DFT results

DFT (PBE) predicts that CuAgNa2O4 (space group #2) has a calculated largest energy gap near the Fermi level of 0.542 eV and a calculated gap between the highest occupied and lowest unoccupied levels of 0.542 eV.
PET-OMat-S (machine-learned potential) predicts that MoRu2Al (space group Fm-3m) has a heat of formation of -0.31 eV per atom.
PET-OMAD-S (machine-learned potential) predicts that Al2RuNb (space group #119) has a bulk modulus B_0 of 167 GPa.
MACE-MPA-0+D3(BJ) (machine-learned potential) gives the (0 0 1) facet of TiO2 (space group #62) (18.1 Å thick) (remark: doubtful) a γ_surf of 0.96 J/m2. Measurements on TiO2 (rutile, P42/mnm) find a mean surface energy of 2.2 J/m² (surface enthalpy).
RPBE predicts that Ni2GeSi (space group Pmc21) has a heat of formation of -0.31 eV per atom.
DFT (PBE) predicts that a 2D sheet of ordered GaSe0.5S0.5 has a mean nearest-neighbour distance of 2.407 Å, a height difference Δz between the highest and lowest atoms of 4.921 Å, a lattice parameter a of 6.458 Å, a mean bond length at the Se site for 3-fold coordination of 2.492 Å and a mean bond length at the S site for 3-fold coordination of 2.380 Å.
r2SCAN meta-GGA predicts that the (0001) facet of hcp Ge (space group #194) (7.5 Å thick) has a WF of 4.37 eV. In experiments on Ge (diamond, Fd-3m), the work function is 5 eV.
DFT (PBE) predicts that Ge4Te3S (space group R3m) has a stiffness matrix element C44 of 29.78 GPa, a maximum zone-centre vibrational frequency of the computational cell of 232.8 cm^-1, an energy relative to the composition-weighted average of GeTe and GeS in their R3m forms of 19.34 meV/atom, a ν_H of 0.251, a polycrystalline P-wave velocity of 3.418 km/s and a transverse wave speed c_T in a polycrystalline solid of 1.972 km/s.
DFT (PBE) predicts that MgCdSTe (space group P3m1) (under +1% of biaxial strain in the (0001) plane (on the ordered crystal's own axes)) has a calculated largest energy gap near the Fermi level of 0.655 eV and a calculated gap between the highest occupied and lowest unoccupied levels of 0.655 eV.
RPBE+D3 gives the (11-20) surface of CuPt-ordered AlGaAs2 (space group R3m) (10.0 Å film) an IP of 4.95 eV.
PBE+rVV10L predicts that a (110) film of TiN (about 8 Å thick) has a mean density of states in a window of roughly ±0.2 eV centred on E_F of 0.518 states/eV per atom.
DFT (PBEsol) gives the (11-20) facet of TlSbPBr (space group #160) (7.9 Å thick) a mean nearest-neighbour distance of 2.721 Å, a slab thickness between the outermost nuclei of 8.401 Å and a shortest interatomic distance d_min of 2.537 Å.
PBE+D3(BJ) gives Cl substituting for S (site 4 of 4) in Mo3ReS8 (space group Pmm2) (12.5% Cl) (remark: doubtful: the average over energy may be far from the value at the Fermi level itself, and can even change the other way) a mean density of states in a window of roughly ±0.4 eV centred on E_F of 0.440 states/eV per atom.
r2SCAN+rVV10 gives Bi substituting for Pb in ordered PbHf0.5Ti0.5O3 (space group #107) (x_Bi = 12.5%) (remark: doubtful: the moment doesn't fit the electron count, so bands are partly filled on this k-mesh) a net μ_spin per cell of 0.719 μB and a largest on-site spin moment of 0.216 μB.
DFT (PBEsol) predicts that ordered LaB2O4Br0.5Cl0.5 (space group #1) has an average volume per atom of 13.6 A^3/atom.
HSEsol predicts that Mg substituting for Zn in wurtzite ZnO (space group P63mc) (25% Mg) has a calculated largest energy gap near the Fermi level of 2.720 eV and a calculated gap between the highest occupied and lowest unoccupied levels of 2.720 eV. Experimentally, undoped ZnO (wurtzite, P63mc) has a band gap of 3.2 eV.
PBE0@PBE gives the (11-20) facet of ordered Sr0.5Ca0.5S0.5Te0.5 (space group #160) (8.8 Å thick) an IP of 5.30 eV.
PET-OMat-S (machine-learned potential) gives beta-Sn (space group #141) an average volume per atom of 28.5 A^3/atom. Experimentally, it has a volume of 27.05 Å³/atom (diffraction).
DFT (PBE) predicts that β-Ge3N4 (space group #176) has an average volume per atom of 12.9 A^3/atom.
RPBE gives Ca2SeSO6 (space group #31) (remark: doubtful: it includes the strain energy of another functional's geometry) an energy relative to the composition-weighted average of CaSeO3 and CaSO3 in their Pnma forms of 5.358 meV/atom.
r2SCAN meta-GGA gives BiGaSrBa5O2 (space group #25) an average volume per atom of 31.5 A^3/atom.
DFT (PBEsol) predicts that ordered Sn0.4Si0.6 (space group #12) has a calculated gap between the highest occupied and lowest unoccupied levels of 0.180 eV and a calculated largest energy gap near the Fermi level of 0.224 eV.
DFT (PBEsol) gives Sn2CuPt (space group #58) an average volume per atom of 19.1 A^3/atom.
PBE0@PBE gives a neutral Cl-on-I antisite in ordered CdI1.5Cl0.5 (space group #166) (cell size N_atoms = 24) a calculated largest energy gap near the Fermi level of 3.662 eV and a calculated gap between the highest occupied and lowest unoccupied levels of 3.662 eV.
DFT (PBE) predicts that the (001) surface of PdSe2 (space group Pa-3) (6.2 Å film) has a WF of 5.11 eV. Experimentally, PdSe2 (puckered pentagonal layered, Pbca) has a work function of 4.88 eV (film, 20 layers, Kelvin probe force microscopy).
PBE+D3(BJ) predicts that a sheet of NbS2 (space group P-3m1) (2 layers) has a WF of 5.37 eV.
WC predicts that the (11-20) surface of ferroelectric LiNbO3 (space group R3c) (7.8 Å film) (remark: doubtful: it includes the strain energy of another functional's geometry) has a γ_surf of 1.29 J/m2.
PET-OMat-S (machine-learned potential) gives InGaNSb (space group R3m) an average volume per atom of 22.4 A^3/atom.
DFT (PBEsol) gives Ni substituting for Co in CoIrV6 (space group #200) (substituted fraction x = 1/4) a mean density of states in a window of roughly ±0.4 eV centred on E_F of 0.930 states/eV per atom.
PET-OMat-S (machine-learned potential) predicts that a neutral vacancy on the Si sublattice (site 1 of 6) in Si2CGe (space group #156) (36-atom supercell, referenced to the pure elements) has a formation energy of -1.55 eV.
r2SCAN meta-GGA gives the (11-20) facet of wurtzite AlSb (13.0 Å thick) an IP of 5.15 eV. In the lab, AlSb (phase not stated) shows an ionisation energy of 5.22 eV (photothreshold).
DFT (PBE) gives a neutral Ge-on-Sn antisite in Si2GeSn (space group R3m) (52-atom cell) a mean density of states in a window of roughly ±0.4 eV centred on E_F of 0.093 states/eV per atom.